DFT results

Eliashberg theory (on r2SCAN's linear response, with PBEsol's spin-orbit correction) run on Sc2MgHf (space group P4/mmm) finished: ξ_0 (clean limit, r2SCAN + any SOC correction) = 480 nm, λ × mean-squared phonon energy from r2SCAN (SOC correction included, if any) = 116 meV², Allen–Dynes logarithmic average frequency = 13.0 meV
DFT (r2SCAN) run on ZrMn6Ge6 (space group P6/mmm) finished: highest magnetic moment on any atom = 2.44 Bohr magnetons, net magnetization = 0.00 T, absolute spin polarisation at the Fermi level = 0.00 %, energy gain of the FM state over the most stable alternative spin configuration = -11 meV per magnetic atom; vs measured: ordered moment 2.06 μB (for Mn, 300 K, neutron powder diffraction)
Meep, on r2SCAN+U with the gap of HSE06 run on Cu₆Mn₉O₂₀ (space group Cm, No. 8) finished: extinction ratio of the wire-grid polariser at a wavelength of 365 nm = 12.0 dB, optical transmission through the wire-grid polarizer (WGP) at 365 nm = 70 %
DFT (r2SCAN) run on Ti5C4O (space group R-3m) finished: shear modulus = 171 GPa, E = 417 GPa
DFT (r2SCAN) run on Nb₄GaC₂ (space group Cmcm, No. 63) finished: phonon-limited resistivity at 300 K along the most conductive direction (r2SCAN, with any spin-orbit correction) = 33.09 micro-ohm cm
DFT (r2SCAN) run on ScHf₅Si₄ (space group P4/m, No. 83) finished: highest magnetic moment on any atom = 0.16 Bohr magnetons, net magnetization = 0.05 T, absolute spin polarisation at the Fermi level = 0.00 %
DFT (r2SCAN) run on FeIr₇ (space group Fm3̄m, No. 225) finished: E_f = -0.07 eV atom⁻¹
DFT (r2SCAN) run on MoGeSi (space group P4/nmm, No. 129) finished: incompressibility = 185 GPa